Computed values

Calculations on a freestanding sheet of ordered SnS0.5Se1.5 with hybrid DFT (HSE06) yield a theoretical direct gap Eg,dir of 1.708 eV.
With DFT (r2SCAN), we obtain for tetragonal ordered W0.875Mo0.125 (P-4m2, tetragonal) (under uniaxial strain of +1.5% in the [110] direction) a DOS near EF (about ±0.2 eV) of 0.309 states/eV per atom, an energy difference ΔE with respect to the unstrained lattice of 3.377 meV atom⁻¹ and an applied uniaxial stress (σ > 0 for tension) of 4.454 GPa.
Calculations on trigonal InBNP (P3m1, trigonal) (at a pressure of 5 GPa) with DFT (PBE) yield a minimum optical phonon frequency ω_min at the Γ point (imaginary modes negative) of 125.9 1/cm.
With GFN1-xTB (tight binding), we obtain for wurtzite GaAs a bulk modulus of 56 GPa. Measurements on GaAs (cubic, F-43m) find a bulk modulus of 75 GPa.
Calculations on cubic Co4AlSiO8 (F-43m, cubic) (under uniaxial strain of -1.2% in the [111] direction) with DFT (PBE) yield a volume of 9.9 Å3/atom.
Calculations on cubic Tl2TeCl6 (Fm-3m, cubic) (under uniaxial strain of +2% in the [001] direction) with DFT (PBE) yield a me* of 0.45 m₀.
With DFT (r2SCAN), we obtain for rhombohedral IrCo3Si4 (R3, rhombohedral) an E_f of -0.50 eV/atom.
With DFT (PBEsol), we obtain for cubic TiN (Fm-3m, cubic) (constrained to the HfN lattice) a DOS near EF (about ±0.2 eV) of 0.540 states/eV per atom, an average vF of 5.838 10⁵ m/s, a polycrystalline shear modulus in the Voigt-Reuss-Hill approximation of 106.2 GPa, a polycrystalline Young's modulus (Hill) of 243.4 GPa, a stiffness matrix element C11 of 213.4 GPa and a stiffness matrix element C12 of 65.18 GPa. In the lab, unstrained TiN (Fm-3m) shows a shear modulus of 173 GPa (Brillouin scattering) and a Young's modulus of 440 GPa. In the lab, unstrained TiN (cubic, Fm-3m) shows a C11 of 625 GPa and a C12 of 171 GPa.
With SevenNet-0 (machine-learned potential), we obtain for orthorhombic CoFeNi6 (Cmmm, orthorhombic) a volume of 10.9 Å3/atom.
With MACE-MPA-0+D3(BJ) (machine-learned potential), we obtain for Y2SiGeO7 (Cm) a polycrystalline shear modulus in the Voigt-Reuss-Hill approximation of 49.53 GPa, a polycrystalline Young's modulus (Hill) of 131.6 GPa, a Poisson's ratio from the Hill-averaged bulk and shear moduli of 0.329, an isotropic aggregate VP of 6.725 km s⁻¹, a polycrystalline shear wave velocity of 3.396 km s⁻¹ and a Debye characteristic temperature from elastic data of 473.4 K.
With HSE06@PBE, we obtain for rhombohedral InS (R3m, rhombohedral) (constrained to the InSe lattice) a theoretical direct gap Eg,dir of 1.148 eV. In experiments on unstrained InS (Pnnm), the smallest direct gap is 2.45 eV (single crystal, 290 K, electroreflectance).
With DFT (PBEsol), we obtain for rhombohedral GaAl3P3As (R3m, rhombohedral) (under uniaxial strain of +2% in the [0001] direction) a me* of 0.33 m₀.
With DFT (PBEsol), we obtain for trigonal ordered ZnS0.5Se0.5 (P3m1, trigonal) (under uniaxial strain of -1.5% in the [11-20] direction) a me* of 0.13 m₀.
With LAK, we obtain for orthorhombic Zr3GeO8 (Pmmm, orthorhombic) (under uniaxial strain of +1% in the [010] direction) a me* of 0.38 m₀.
Calculations on trigonal HgMn3S4 (P-3m1, trigonal) (at a pressure of 1.5 GPa) with DFT (LDA) yield a magnetic moment per atom of 0.18 μ_B/atom.
With DFT (PBEsol), we obtain for Li2TaNbO6 (R-3) (+1.6% biaxial strain in the (0001) plane) a lattice strain perpendicular to the (0001) planes of -1.145 %.
Calculations on cubic Au3Cd (Pm-3m, cubic) with PET-OMAD-S (machine-learned potential) yield a minimum optical phonon frequency ω_min at the Γ point (imaginary modes negative) of 71.22 1/cm.
Calculations on orthorhombic FeCo3 (Cmmm, orthorhombic) (+1.2% equibiaxial strain in (001)) with MEAM (force field) yield an energy difference ΔE with respect to the unstrained lattice of 3.591 meV atom⁻¹ and a mean in-plane stress σ∥ (positive = tensile) of 3.999 GPa.
Calculations on orthorhombic Mo2RuIrO8 (Cmmm, orthorhombic) with LAK yield a DOS near EF (about ±0.4 eV) of 0.382 states/eV per atom.
Calculations on a freestanding sheet of PdTa2S4Se2 with DFT (PBEsol) yield a DOS near EF (about ±0.2 eV) of 0.139 states/eV per atom.
Calculations on rhombohedral LiBS2 (R3m, rhombohedral) (at a pressure of 8 GPa) with PW91 yield a theoretical E_gap of 0.79 eV.
With DFT (PBEsol), we obtain for monoclinic Al2Ga2SiO8 (C2/m, monoclinic) (under uniaxial strain of +0.8% in the [100] direction) a cell length a of 12.09 Å, a lattice constant b of 2.890 Å, a c of 9.187 Å, a mass per unit volume of 4.473 g/cm³, a ⟨dNN⟩ of 1.816 Å and a minimum distance from Al to its nearest neighbors of 1.856 Å.
With AM05, we obtain for monoclinic HfTa2TiO8 (Pm, monoclinic) (at a pressure of 8 GPa) a DOS near EF (about ±0.4 eV) of 0.446 states/eV per atom, an electron spin polarization in an energy window around EF of 21.97 % and a largest local spin magnetic moment μ_spin of 0.341 μB.
Calculations on a freestanding sheet of Bi3SbSe6 with rSCAN (remark: doubtful) yield a VBM depth below vacuum of 5.93 eV.